Calculated properties

Calculations on PbSiGe2 (space group P-4m2) (ε_[110] = +1%, uniaxial) with PBEsol yield a volume of 26 Å³/atom.
As measured, unstrained Ta2C (P-3m1) has a volume of 13.77 Å³/atom (293 K, diffraction). With PBEsol, we obtain for alpha-Ta2C (space group P-3m1) (+2% biaxial strain in the (0001) plane) a volume of 14 Å³/atom.
Measurements on unstrained AlSb (F-43m) find a volume of 28.86 Å³/atom (diffraction). With PET-MAD-S 1.6+D3(BJ) (machine-learned potential), we obtain for wurtzite AlSb (biaxial ε_∥ = -1.5%, (10-10) plane) a volume of 29 Å³/atom.
Calculations on TaMo (space group Cmmm) with LDA yield a volume of 16 Å³/atom.
With PBEsol, we obtain for TiWRu2 (space group P4/mmm) a volume of 14 Å³/atom.
With r2SCAN, we obtain for HfPdSi2 (space group Pmc21) a volume of 16 Å³/atom.
Calculations on KLaRu2O6 (space group Imm2) with PBEsol yield a volume of 12 Å³/atom.
Calculations on LiPF6 (space group R-3) (biaxial ε_∥ = +2%, (0001) plane) with PBE+D4 yield a volume of 11 Å³/atom.
With PET-OMAD-S (machine-learned potential), we obtain for Hf2SnSiO8 (space group I-4m2) a volume of 12 Å³/atom.
Experimentally, CaO (Fm-3m) has a volume of 13.94 Å³/atom (298 K, diffraction). Calculations on B1 CaO with PBE+D3 (remark: doubtful) yield a volume of 14 Å³/atom.
With PBEsol, we obtain for NbSiO4 (space group I41md) a volume of 10 Å³/atom.
With GFN1-xTB (tight binding), we obtain for RuNi3Si4 (space group Pm) (remark: doubtful: it relaxed to a cell whose proportions differ from the given one's by over 8%) a volume of 14 Å³/atom.